Computed values

According to PBE, Cs_Ba in Bi₂Mg₂Ba (P-3m1) (1-in-6 replacement) has a length of lattice vector a of 4.915 angstrom, a c lattice constant of 8.433 angstrom, an average bond length at the dopant site (6 nearest neighbors) of 3.707 angstrom and a change in cell volume per atom of 1.499 %. At the r²SCAN level, VTiGe₂Si₂ (F222) shows a length of lattice vector a of 4.790 angstrom, a b-axis length of 8.298 angstrom, a c lattice constant of 8.547 angstrom, a crystal density of 5.871 g/cc, an average nearest-neighbor distance of 2.536 angstrom and a mean nearest-neighbour (NN) distance of vanadium for a coordination number of 10 of 2.682 angstrom. According to PBE, InSc₆N₇ (Immm) has a length of lattice vector a of 3.220 angstrom, a b-axis length of 4.547 angstrom and a c lattice constant of 22.48 angstrom. According to r²SCAN, Zn_Li (site 1 of 2) in NbTaLi₂O₆ (R3) (1-in-8 replacement) has a length of lattice vector a of 5.155 angstrom, a c lattice constant of 13.87 angstrom, an average bond length at the dopant site (6 nearest neighbors) of 2.155 angstrom and a change in cell volume per atom of 1.030 %. At the PBE level, Sb_Si (site 4 of 5) in Ge₇Si₅ (P3m1) (1-in-15 replacement) shows a length of lattice vector a of 4.000 angstrom, a c lattice constant of 19.75 angstrom, an average bond length at the dopant site (4 nearest neighbors) of 2.652 angstrom and a change in cell volume per atom of 2.054 %. According to r²SCAN, Sc2AlN3 (P4/mmm) has a length of lattice vector a of 3.105 angstrom and a c lattice constant of 13.06 angstrom. According to PBE, Mn₂CaO₄ (Fddd) has a length of lattice vector a of 6.860 angstrom, a b-axis length of 9.099 angstrom and a c lattice constant of 10.90 angstrom. At the PBE level, PbMg (C2/m) shows a length of lattice vector a of 11.46 angstrom, a b-axis length of 3.477 angstrom, a c lattice constant of 5.518 angstrom, a crystal density of 7.199 g/cc, an average nearest-neighbor distance of 3.191 angstrom and an angle β between the conventional lattice vectors a and c of 103.7 °. At the r²SCAN level, Pb₂SeTe (P-1) shows a length of lattice vector a of 4.494 angstrom, a b-axis length of 7.765 angstrom, a c lattice constant of 7.793 angstrom, a crystal density of 8.037 g/cc, an average nearest-neighbor distance of 3.143 angstrom and a minimum nearest-neighbour distance of 3.112 angstrom. At the PBEsol level, Cu₂AuI₃ (P3m1) shows a length of lattice vector a of 4.265 angstrom and a c lattice constant of 21.42 angstrom. According to PBEsol, MoNb₂TiN₄ (P2/m) has a length of lattice vector a of 4.962 angstrom, a b-axis length of 2.883 angstrom and a c lattice constant of 5.670 angstrom. At the LDA level, Te substituting for Sb (site 3 of 5) in Ga3Al3AsSb5 (P1) (1 in 10) shows a length of lattice vector a of 4.283 angstrom, a b-axis length of 7.379 angstrom, a c lattice constant of 11.23 angstrom, an average bond length at the dopant site (4 nearest neighbors) of 2.719 angstrom and a change in cell volume per atom of 0.935 %. At the PBEsol level, Al₅Ag₃ (Amm2) shows a length of lattice vector a of 2.899 angstrom, a b-axis length of 7.978 angstrom and a c lattice constant of 11.24 angstrom. At the PBE level, MnNaO₂ (P2/c) shows a length of lattice vector a of 2.859 angstrom, a b-axis length of 6.347 angstrom and a c lattice constant of 5.678 angstrom. At the r²SCAN level, Sn_Ga in AlGa₂N₃ (Imm2) (Sn doping level: 25%) shows a length of lattice vector a of 3.200 angstrom, a b-axis length of 9.740 angstrom, a c lattice constant of 4.551 angstrom, an average bond length at the dopant site (4 nearest neighbors) of 2.134 angstrom and a change in cell volume per atom of 6.961 %. At the PBEsol level, Mo_Cr in CrTiN₂ (P4/mmm) (Mo doping level: 25%) shows a length of lattice vector a of 2.950 angstrom, a c lattice constant of 4.170 angstrom, an average bond length at the dopant site (6 nearest neighbors) of 2.138 angstrom and a change in cell volume per atom of 1.597 %. At the PBE+D3(BJ) level, In_Zn in ZnMgO₂ (Pmma) (1-in-8 replacement) shows a length of lattice vector a of 4.368 angstrom, a b-axis length of 3.525 angstrom, a c lattice constant of 6.060 angstrom, an average bond length at the dopant site (5 nearest neighbors) of 2.155 angstrom and a change in cell volume per atom of 3.168 %. According to r²SCAN, vanadium substituting for tin (site 2 of 3) in Sn₃HfO₈ (Pmmm) (1-in-6 replacement) has a length of lattice vector a of 3.182 angstrom, a b-axis length of 6.695 angstrom, a c lattice constant of 6.722 angstrom, an average bond length at the dopant site (6 nearest neighbors) of 1.970 angstrom and a change in cell volume per atom of -2.397 %. At the r²SCAN level, Sn_Al (next to 6 Al and 6 Cu) in eta2-CuAl (C2/m) (Sn doping level: 10%) shows a length of lattice vector a of 12.12 angstrom, a b-axis length of 4.103 angstrom, a c lattice constant of 6.930 angstrom, an average bond length at the dopant site (12 nearest neighbors) of 2.787 angstrom and a change in cell volume per atom of 3.263 %. According to PBEsol, Ga_Si in SnSiS₂Se₂ (C2) (+3% biaxial strain in the (001) plane ({110} in the parent tetragonal cell), 1/5 doping) has a length of lattice vector a of 8.009 angstrom, a b-axis length of 9.732 angstrom, a c lattice constant of 5.683 angstrom, an average bond length at the dopant site (4 nearest neighbors) of 2.342 angstrom and a change in cell volume per atom of -0.342 %. At the PBEsol level, C_As (site 2 of 2) in Al₄PAs₃ (Amm2) (C doping level: 8.33%) shows a length of lattice vector a of 3.920 angstrom, a b-axis length of 7.852 angstrom, a c lattice constant of 11.08 angstrom, an average bond length at the dopant site (4 nearest neighbors) of 1.993 angstrom and a change in cell volume per atom of -4.043 %. At the PBE level, NbAs (I4₁md) shows a length of lattice vector a of 3.477 angstrom, a c lattice constant of 11.76 angstrom, a crystal density of 7.843 g/cc, an average nearest-neighbor distance of 2.633 angstrom and a minimum nearest-neighbour distance of 2.633 angstrom. In experiments on it, a = 3.453, c = 11.672 Å and the density is 7.93 g/cm³ (tetragonal). At the PBE+D3(BJ) level, WNbSe₄ (P-6m2) shows a length of lattice vector a of 3.348 angstrom and a c lattice constant of 12.67 angstrom. According to PBE+D3(BJ), As substituting for Se (site 2 of 3) in Sn2PtSSe5 (Cm) (10% As) has a length of lattice vector a of 6.587 angstrom, a b-axis length of 11.46 angstrom, a c lattice constant of 5.467 angstrom, an average bond length at the dopant site (3 nearest neighbors) of 2.646 angstrom and a change in cell volume per atom of -3.590 %. According to PBEsol, Ni₄PtFe₅ (P4/mmm) has a length of lattice vector a of 2.543 angstrom and a c lattice constant of 17.62 angstrom. According to PBE, Fe substituting for Mn in MnB2 (P6/mmm) (1 in 8) (remark: not the ground state) has a length of lattice vector a of 2.985 angstrom, a c lattice constant of 2.931 angstrom, an average bond length at the dopant site (12 nearest neighbors) of 2.265 angstrom and a change in cell volume per atom of -0.085 %. At the PBEsol level, Ti_Nb (site 1 of 2) in Nb₂AsP (Pc) (1-in-16 replacement) shows a length of lattice vector a of 4.772 angstrom, a b-axis length of 4.779 angstrom, a c lattice constant of 6.205 angstrom, an average bond length at the dopant site (6 nearest neighbors) of 2.540 angstrom and a change in cell volume per atom of -0.135 %. At the LDA level, Bi_Si in B27 TiSi (Bi doping level: 12.5%) shows a length of lattice vector a of 6.514 angstrom, a b-axis length of 3.697 angstrom, a c lattice constant of 5.002 angstrom, an average bond length at the dopant site (9 nearest neighbors) of 2.736 angstrom and a change in cell volume per atom of 5.981 %. At the PBE level, Ge_Sb (next to 4 Ga) in Al₂Ga₂InSb₅ (R3m) (Ge doping level: 20%) shows a length of lattice vector a of 4.386 angstrom, a c lattice constant of 54.25 angstrom, an average bond length at the dopant site (4 nearest neighbors) of 2.575 angstrom and a change in cell volume per atom of -3.976 %. At the PBE+D3(BJ) level, W₄S₇Se (P3m1) shows a length of lattice vector a of 3.169 angstrom and a c lattice constant of 24.44 angstrom. According to PBE, Ge substituting for Al in layered hexagonal AlN (P63/mmc) (1 in 16) has a length of lattice vector a of 3.330 angstrom, a c lattice constant of 4.229 angstrom, an average bond length at the dopant site (5 nearest neighbors) of 2.071 angstrom and a change in cell volume per atom of 2.107 %. At the rev-vdW-DF2 level, Br_Te (next to 3 Zr) in TaZrTe₄ (P-3m1) (Br doping level: 6.25%) shows a length of lattice vector a of 3.783 angstrom, a c lattice constant of 13.54 angstrom, an average bond length at the dopant site (3 nearest neighbors) of 2.785 angstrom and a change in cell volume per atom of -0.341 %.